Calculated properties

crystal	symmetry	case	functional	theoretical Eg [eV]	experimental value
Sc2O3	Fdd2	-	HSEsol	4.2	Sc2O3 (Ia-3): band gap 5.7 eV
CdHgSSe	P3m1	(0001)-plane biaxial strain: -2%	PBEsol	0.0	-
LuScO3	R3m	uniaxial strain ∥ [0001]: +3%	revPBE	2.9	-
WMoS2Se2	P3m1	under biaxial strain of -3.6% in the (0001) plane, other dimensions fixed	HSE06@PBE	0.8	WMoS2Se2 (alloy, P63/mmc): optical gap 1.74 eV (nanostructure, UV-Vis absorbance)
Pb2SeTe	R-3m	-	r2SCAN	0.9	PbSe0.5Te0.5 (alloy, Fm-3m): band gap 0.3 eV (300 K, optical gap)
InGa3N2As2	Pm	(001)-plane biaxial strain: +1.5%	PBEsol	0.0	-
Pb3Sn2ZnS6	P4mm	-	HSEsol	0.6	-
SrCaO2	R-3m	-	HSE06@PBE	5.2	-
RbNaH2O2	Pm	(001)-plane biaxial strain: +2%	LDA	2.3	-
As2S3	-	nanosheet, uniaxial strain εyy = -1%, y in-plane and ⊥ shortest lattice vector	PBEsol+D3	1.8	-
Ga3AlB2N6	Amm2	at 2 GPa	r2SCAN+rVV10	2.4	-
SrBiCuS3	Cmcm	-	PBE	1.5	-
Mg2Sn2As3	R3m	(10-10)-plane biaxial strain: -3%	RPBE	0.0	-
HfZrSi2O8	I-4m2	at 15 GPa	PBEsol	5.1	-
Hf2TiNbN4	R3m	-	PBEsol	0.0	-
GeGaSbSe4	-	nanosheet	PBEsol	0.3	-
vacancy-ordered double perovskite K2SnBr6	Fm-3m	cell parameters taken from K2SeBr6	PBEsol	0.9	-
HfSiO4	I41md	-	SCAN	3.7	HfSiO4 (amorphous): band gap 6.0 eV
SnGa4Se7	Pc	-0.5% uniaxial strain along [001]	r2SCAN	2.1	unstrained SnGa4Se7 (monoclinic, Pc): band gap 2.55 eV (single crystal)
In3P2As	Cm	(001)-plane biaxial strain: -2%	HSE06@PBE	1.0	-
Ni2CuAl5	Pm	-	PBE	0.0	-
Zr2CoCu	Pm	-0.75% uniaxial strain along [001]	LDA	0.0	-
NbPO5	P4/nmm	-3% biaxial strain in the (001) plane	PBE	3.5	-
HfCuGe	I4/mmm	-	PBE	0.0	-